Benchmark for CsH2PO3 (P21/c)

Volume: calculated: r2SCAN 16.18 Å³/atom | lab: 16.09 Å³/atom (150 K, diffraction)